Simulation summary

DFT-HSE06 predicts that ordered ZrTa0.5Nb0.5Ge (#71) (+1.5% biaxial strain in the (001) plane) has an atomic volume of 18.9 Å3/atom.
DFT-PBEsol gives Sc5GaN6 (#10) a Debye temperature from elastic constants of 811.5 K.
DFT-r2SCAN gives CuAu-I ordered In0.5Ga0.5As (#115) (+3% uniaxial strain along [001]) a strain energy per atom of 4.964 meV per atom and a σ (uniaxial, tension positive) of 2.147 GPa.
DFT-r2SCAN gives Gd3ZrO (#115) (-4.5% uniaxial strain along [001], other dimensions held) (remark: doubtful: the cells may be in different spin or electronic states, so their differences needn't come from the stated change) a D(E) averaged from about 0.4 eV below to about 0.4 eV above EF of 0.880 states/eV per atom, a frequency of the highest optical mode at Γ in the computed cell of 455.3 cm-1, a maximum spin magnetic moment on a single atom of 7.142 Bohr magnetons, a strain energy per atom of 23.23 meV per atom and a σ (uniaxial, tension positive) of -4.755 GPa.
DFT-r2SCAN gives Ca2FeO3 (P-3m1) a minimum optical phonon frequency ω_min at the Γ point (imaginary modes negative) of 136.9 cm-1.
HSE06+D3(BJ) gives Sn2ZrSe5Te (#8) (remark: doubtful) a calculated electronic band gap of 0.22 eV.
N12 gives rock-salt TaC (Fm-3m) an atomic volume of 10.7 Å3/atom. In the lab, it shows a volume of 11.04 Å³/atom (diffraction).
DFT-HSE06 predicts that ScMnCuPt (#216) (remark: without LO-TO splitting) has a highest optical phonon frequency at Γ of 244 cm-1.
r²SCAN+D4 predicts that ordered BaSe0.2S0.6Te0.2 (#8) (remark: doubtful) has an average electron effective mass of 0.43 m₀.
OFR2 predicts that ZrAuGe2 (#129) has a D(E) averaged from about 0.2 eV below to about 0.2 eV above EF of 0.429 states/eV per atom.
GW (G0W0@PBEsol) gives CsCuTe (#187) a calculated electronic band gap of 1.30 eV.
SCAN gives Cs2ScBiTe4 (#10) an atomic volume of 38.6 Å3/atom.
DFT-PBEsol predicts that Ti2Cd (#139) has an enthalpy of formation of -0.10 eV atom⁻¹.
TM predicts that LaYV2O8 (#119) (at 6 GPa) has an atomic volume of 13.7 Å3/atom.
DFT-HSE06 gives ordered Cs0.5Li0.5H (#160) an enthalpy of formation of -0.04 eV atom⁻¹.
r²SCAN+D3(BJ)-ATM predicts that SrTiO3 (#11) (+1.5% uniaxial strain along [001]) has a relative permittivity εr (electronic contribution, averaged over directions) of 3.338 and a directionally averaged long-wavelength refractive index of 1.827. Experimentally, unstrained SrTiO3 (Pm-3m) has an electronic permittivity of 6.1 (from refractive index squared) and a refractive index of 2.49 (average index).